DFT results

According to DFT-PBE, Te substituting for S (next to 6 Cd) in MgCd3S4 (P21/m) (1 in 16) (remark: doubtful: it includes the strain energy of another functional's geometry) has a substitution energy of 0.92 eV.

According to HSE06@PBE, a (010)-oriented Ba2LaTaO6 surface (C2/m, monoclinic) (6.1 Å thick film) has a CBM depth below vacuum of 2.05 eV.

At the PBEsol+D3(BJ) level, a freestanding sheet of InSe (indium monoselenide) (R3m, rhombohedral) (1-layer) shows a CBM depth below vacuum of 4.19 eV. In the lab, InSe (layered, R3m) shows an electron affinity of 4.45 eV (few layers).

According to PBE0@PBE, a (0001)-oriented GaInO3 surface (R-3, rhombohedral) (4.7 Å thick film) has a valence band maximum below the vacuum level of 6.96 eV.

At the DFT-PBE level, a Hg_Ag center in Mg2PdAg (Cmmm, orthorhombic) (1-in-8 doping, with +1.2% equibiaxial strain parallel to (110)) shows a density of states within about 0.4 eV of the Fermi energy of 0.347 states/eV per atom.

At the PET-MAD-S 1.6 (machine-learned potential) level, a neutral V_Mg center in MgHf (R-3m, rhombohedral) (32-atom simulation cell, Hf-rich chemical potentials) shows a formation energy of 1.84 eV.

At the DFT-r2SCAN level, a Hf_Y center in hexagonal Laves phase YOs2 (Hf doping level: 25%) shows a density of states within about 0.4 eV of the Fermi energy of 0.870 states/eV per atom.

At the PBE0@PBE level, InAlN2 (P3m1, trigonal) shows a calculated maximum bandgap in the neighbourhood of the Fermi energy of 2.704 eV and a calculated ε(lowest unoccupied) − ε(highest occupied) of 2.704 eV. In the lab, Al0.5In0.5N (alloy, wurtzite, P63mc) shows an optical gap of 2.56 eV (film, sputtered on sapphire, degenerate n-type 10^20-10^21 cm-3, Burstein-Moss shifted).

According to HSE06@PBE, a (0001)-oriented layered hexagonal aluminum nitride surface (10.4 Å thick film) has a calculated band-gap energy of 4.45 eV. Experimentally, bulk AlN (wurtzite, P63mc) has a band gap of 6.2 eV (300 K, direct).

At the DFT-PBEsol level, a (001)-oriented Pt2Mo-type MoNi2 surface (15.2 Å thick film) shows a work function Φ of 5.22 eV.

At the PET-OMat-S (machine-learned potential) level, GeSi2N4 (P21/m) shows an enthalpy of formation of -0.80 eV atom⁻¹.

At the DFT-r2SCAN level, the (110) surface of L10 MnGa (P4/mmm) (7.7 Å film) (remark: doubtful: it includes the strain energy of another functional's geometry) shows a surface formation energy of 1.25 J m-2.